Relaxed structures from a DFT study of interstitial Ar in ZrO2 (P42/nmc)

They can include metastable forms and reference structures, such as a clean host or a free molecule. Learned potentials proposed many of the starting structures, and made any amorphous part.

A periodic cell (ArO40Zr20), relaxed in r2SCAN with forces of up to 0.12 eV/Å left:
61
Lattice="3.6008 7.2017 -5.2272 3.6008 7.2017 5.2272 7.2017 -3.6008 -5.2272" pbc="T T T"
O 9.946 2.653 -8.204
O 8.073 4.267 -7.616
O 8.085 1.162 -7.374
Zr 9.931 4.476 -6.679
Zr 6.145 4.52 -6.616
O 5.857 6.388 -5.817
O 13.724 9.867 -5.645
O 9.783 2.702 -5.544
O 10.054 6.295 -5.538
O 6.251 2.801 -5.405
O 8.006 4.7 -5.076
O 4.458 4.43 -5.031
O 11.759 8.094 -4.885
O 7.969 8.135 -4.811
O 7.799 0.967 -4.739
Zr 8.091 2.91 -4.081
Zr 11.748 6.118 -4.106
Zr 4.533 6.336 -4.118
Zr 8.05 10.01 -3.96
Zr 8.102 -0.822 -3.851
Zr 4.556 2.709 -3.813
Zr 8.263 6.365 -3.785
Zr 11.586 9.83 -3.734
O 6.345 6.456 -3.13
O 6.283 -1.195 -3.046
O 9.822 2.773 -2.952
O 2.565 2.891 -2.86
O 10.1 6.269 -2.908
O 6.328 9.758 -2.851
O 6.521 2.691 -2.766
O 9.733 9.885 -2.773
O 4.644 4.626 -2.513
O 8.131 4.631 -2.457
O 4.497 8.021 -2.479
O 7.925 11.688 -2.466
O 8.099 0.653 -2.192
O 8.176 7.936 -2.166
Ar 4.371 -0.44 -1.765
O 4.502 1.947 -1.846
Zr 2.85 4.598 -1.49
Zr 6.266 8.016 -1.465
Zr 6.355 4.393 -1.361
Zr 9.961 4.449 -1.405
Zr 6.402 1.062 -1.18
Zr 2.566 1.247 -1.195
Zr 6.298 11.605 -1.204
Zr 9.934 8.167 -1.144
O 6.585 6.224 -0.522
O 9.754 6.253 -0.402
O 6.344 9.765 -0.23
O 6.337 2.725 -0.059
O 2.553 2.967 -0.146
O 0.864 1.076 0.142
O 8.237 4.237 0.077
O 4.521 4.534 0.068
O 4.542 7.935 0.072
O 8.231 8.041 0.691
Zr 8.13 6.011 1.009
Zr 4.411 6.245 1.287
O 6.247 5.792 1.96
O 4.637 8.008 2.689
